First-principles data

Al₃SbTe₃ (space group P-3m1) | HSE06 | theoretical least direct gap 1.81 eV | theoretical band gap with spin-orbit coupling 1.57 eV
BPH (space group P6₃mc) | HSE06 | theoretical least direct gap 3.04 eV
Mo₂WS₁₄ (space group C2) | HSE06+D3 | theoretical least direct gap 2.35 eV | density 3.58 g/cm³
alpha-NaFeO2-type BiKSe₂ | HSE06 | theoretical least direct gap 2.10 eV | theoretical band gap with spin-orbit coupling 1.18 eV [measured: band gap 1.09 eV (powder, diffuse reflectance); BiKSe2 (alloy, Fm-3m): band gap 0.84 eV (diffuse reflectance)]
NaCsS (space group P6₃/mmc) | HSE06 | theoretical least direct gap 3.17 eV | theoretical band gap with spin-orbit coupling 3.15 eV
Ga₄Mg₇PbAg₄Se₁₆ (space group P1) | HSEsol | theoretical least direct gap 1.84 eV | theoretical band gap with spin-orbit coupling 1.37 eV | density 4.80 g/cm³ | energy above competing phases 66 meV/atom
Al₂PdBr₈ (space group C2/m) | HSE06 | theoretical least direct gap 2.75 eV
SiC (space group R3m) | HSE06 | theoretical least direct gap 4.29 eV [measured: SiC (cubic, F-43m): smallest direct gap 6.0 eV (300 K)]
AlZnAgBaTe₄ (space group I-4) | HSE06 | theoretical least direct gap 1.58 eV
BeSiN2 (space group P41212) | HSE06 | theoretical least direct gap 6.62 eV
WIn₂O₆ (space group P2₁2₁2₁) | HSE06 | theoretical least direct gap 4.21 eV | theoretical band gap with spin-orbit coupling 4.18 eV
PaO₂(OH)·3H₂O (space group P-1) | HSE06 | theoretical least direct gap 4.90 eV
BiY₃O₆ (space group R-3) | r2SCAN | theoretical least direct gap 3.16 eV
Bi₂Ca₂O₇ (space group Imma) | HSE06 | theoretical least direct gap 1.90 eV
La3TaO7 (space group Pnma) | HSE06 | theoretical least direct gap 5.19 eV | theoretical band gap with spin-orbit coupling 5.14 eV | density 7.08 g/cm³ | energy above competing phases -47 meV/atom [measured: La3TaO7 (orthorhombic weberite, Cmcm): band gap 4.6 eV]
ZnLaSrSbO₆ (space group Pc) | HSE06 | theoretical least direct gap 4.34 eV | theoretical band gap with spin-orbit coupling 4.34 eV